Computed values

HSE06+D3 predicts that CO2 (space group P42/mnm) (at 2 gigapascals) (remark: without LO-TO splitting) has a highest Γ-point phonon frequency of 2436 cm^-1. When CO2 (alpha-CO2 (cubic), Pa-3) is measured, the highest zone-centre phonon is 2344 cm⁻¹ (film, 65 K, infrared transmission spectroscopy).
PET-OMAD-S+D3(BJ) (machine-learned potential) predicts that C4Cl3CoO4Ge (space group R3) has a Hill shear modulus of 3.51 GPa, a Hill-averaged Young's modulus of 9.13 GPa, an elastic tensor component C11 of 13.23 GPa, an elastic tensor component C12 of 7.84 GPa, an elastic tensor component C13 of 2.09 GPa and an elastic tensor component C33 of 19.00 GPa.
DFT (PBEsol) gives pyrite-type SnO2 (+2.25% shear, axes [110] and [001]) a theoretical smallest direct gap of 0.838 eV. In experiments on unstrained SnO2 (P42/mnm), the band gap is 3.6 eV (0 K).
rVV10+U gives ZnLa2Si (space group P4/mmm) a Fermi velocity averaged over the Fermi surface of 3.288 10⁵ m/s.
HSE06 hybrid DFT gives NiKSbBr2Cl4 (space group C2) a mean distance between the nickel site and the 6 closest atoms of 2.485 Å.
DFT (PBEsol) predicts that Al3Rh4Mg (space group I4/mmm) has a theoretical energy gap of 0.00 eV.
DFT (PBEsol) predicts that RuIr5Ta2Ge4 (space group I4/mmm) (at the lattice parameters of Ta2Ir5RuSi4) (remark: doubtful) has a near-Fermi-level density of states (DOS, window half-width ≈ 0.4 eV) of 0.420 states/eV per atom.
r2SCAN-L predicts that ZrSrN2 (space group I-42d) (at 1.5 gigapascals) has a direction-averaged hole mass m_h (harmonic mean) of 1.160 m₀.
DFT (PBEsol) gives Ni4Pd5 (space group Immm) (uniaxially strained by +2% along [100], zero transverse strain) a net spin moment of 0.50 μB per atom.
PET-OMAD-S (machine-learned potential) gives Zr5WZn2 (space group I4/mmm) a Hill shear modulus of 19.81 GPa, a Hill-averaged Young's modulus of 55.95 GPa, an elastic tensor component C11 of 172.0 GPa, an elastic tensor component C12 of 68.53 GPa, an elastic tensor component C13 of 95.33 GPa and an elastic tensor component C33 of 111.5 GPa.
rigid-ion Morse (force field) predicts that Zr2MgCaO6 (space group Pmn21) has a min. optical phonon freq. at Γ (imag. as negative) of -32.79 cm^-1.
SevenNet-l3i5 (machine-learned potential) predicts that CuCaO2 (space group Cmmm) (+0.5% [001] uniaxial strain) has a volume of 12.1 Å³/atom.
r2SCAN+rVV10 predicts that FeBr3 (space group R-3) has a volume of 27.1 Å³/atom.
PBEsol+SOC gives AlPt2Mn (space group Cmmm) (remark: not the ground state) a near-Fermi-level density of states (DOS, window half-width ≈ 0.2 eV) of 0.452 states/eV per atom, a maximum site-projected spin moment of 3.593 μB and a largest absolute orbital contribution to an atom's magnetic moment of 0.024 μB.
r2SCAN meta-GGA predicts that AgCuIn2Te4 (space group I-4) has a unit-cell parameter a of 6.353 Å, a c lattice constant of 12.73 Å, a calculated density of 5.890 g/cm3 and an average nearest-neighbor distance of 2.674 Å.
r2SCAN+rVV10 predicts that PbFBr (space group Cmcm) (relaxed from Cmcm) has a formation energy of -1.90 eV per atom.